{"compound": "BaIrRh2In4", "space_group": "R-3m", "system": "biaxial ε∥ = +1.5%, (11-20) plane", "method": "HSE", "volume [Å³ per atom]": 23.1}
{"compound": "Cs3K2AuSb2", "space_group": "R-3m", "method": "r²SCAN", "volume [Å³ per atom]": 41.5}
{"compound": "Ba5Cd", "space_group": "C2/m", "method": "PET-OMat-S (machine-learned potential)", "shear modulus (Hill average) [GPa]": 5.93, "Young's modulus (Hill average) [GPa]": 14.93, "Poisson's ratio (Hill average)": 0.260, "longitudinal speed of sound in a polycrystal [km/s]": 2.137, "transverse speed of sound in a polycrystal [km/s]": 1.218, "elastic Debye temperature [K]": 105.7}
{"compound": "InCrO2", "space_group": "C2/m", "system": "(010)-plane biaxial strain: +1.5%, cell clamped out of plane", "method": "r²SCAN", "computed band gap [eV]": 0.00}
{"compound": "GaBN2", "space_group": "P-6m2", "method": "PET-MAD-S 1.6+D3(BJ) (machine-learned potential)", "volume [Å³ per atom]": 12.8}
{"compound": "D019 Fe3Ga", "space_group": "P63/mmc", "system": "ε = +2% along [0001], all other strain components zero", "method": "r²SCAN", "density of states within about 0.2 eV of the Fermi level [states/eV per atom]": 0.492, "spin polarisation near the Fermi level [%]": -31.01, "largest spin moment on one atom [μB]": 2.541, "measured": "unstrained Fe3Ga (Fm-3m): ordered moment = 1.7 μB (for Fe)"}
{"compound": "Y3ScO6", "space_group": "R-3", "system": "at a pressure of 4 GPa", "method": "HSE", "computed band gap [eV]": 6.35}
{"compound": "Ag3CuSe2", "space_group": "R-3m", "method": "vdW-DF3-opt1", "computed band gap [eV]": 1.12}
{"compound": "Rn", "space_group": "P63/mmc", "method": "vdW-DF3-opt2", "mean electron mass [electron masses]": 0.30}
{"compound": "BaCa5O6", "space_group": "C2/m", "system": "+3% biaxial strain in the (001) plane, other dimensions held", "method": "r²SCAN", "remark": "doubtful", "hole mass (harmonic mean over directions) [m_e]": 1.027}
{"compound": "Ti4Si2CN", "space_group": "P-3m1", "method": "HSE", "computed band gap [eV]": 0.00}
{"compound": "Cu3Ta13", "space_group": "Amm2", "system": "lattice parameters set to Cu3Mo13 values", "method": "rev-vdW-DF2", "density of states within about 0.4 eV of the Fermi level [states/eV per atom]": 0.777}
{"compound": "Cu5Co3PtNi", "space_group": "P4mm", "method": "GGA-PBEsol", "remark": "doubtful", "net moment [μB per atom]": 0.53}
{"compound": "CaCdPH", "space_group": "P63mc", "system": "biaxial ε∥ = +1%, (0001) plane", "method": "HSE", "lattice constant a [Å]": 4.291, "lattice constant c [Å]": 9.731, "density [g/cm³]": 3.948, "mean distance to the nearest neighbour [Å]": 2.218, "shortest distance from P to its first shell of neighbours [Å]": 2.594, "longest distance from P to its first shell of neighbours [Å]": 2.594}
{"compound": "Ir2NiSn", "space_group": "P4/mmm", "method": "r²SCAN", "lattice constant a [Å]": 3.957, "lattice constant c [Å]": 3.732, "density [g/cm³]": 15.96, "mean distance to the nearest neighbour [Å]": 2.720}
{"compound": "VS2", "space_group": "Pa-3", "system": "UUDD spin arrangement", "method": "HSE", "computed band gap [eV]": 1.97}
{"compound": "AgCN", "space_group": "R3m", "system": "biaxial ε∥ = -0.5%, (11-20) plane", "method": "GLLB-SC", "mean electron mass [electron masses]": 0.76}
{"compound": "CuGaSeTe", "space_group": "R3m", "method": "rVV10", "energy of formation [eV per atom]": -0.12}
{"compound": "V2CSn", "space_group": "Ama2", "method": "WC", "density of states within about 0.2 eV of the Fermi level [states/eV per atom]": 0.903}
{"compound": "L12 NpGa3", "method": "HSE", "volume [Å³ per atom]": 19.3}
{"compound": "Mg3HfIr8", "space_group": "P3m1", "method": "r²SCAN", "remark": "doubtful: it includes the strain energy of another functional's geometry", "energy of formation [eV per atom]": -0.46}
{"compound": "Hf4Pd5In", "space_group": "P4/mmm", "method": "r²SCAN", "bulk modulus [GPa]": 142}
{"compound": "Mn2FeIr2CoGa2", "space_group": "P-4m2", "method": "MACE-MPA-0 (machine-learned potential)", "volume [Å³ per atom]": 13.2}
{"compound": "FeSbO4", "space_group": "I41md", "method": "PBEsol+DMFT", "largest lasting moment of a d shell in the paramagnet [μB]": 4.694, "largest instantaneous moment of a d shell [μB]": 4.722}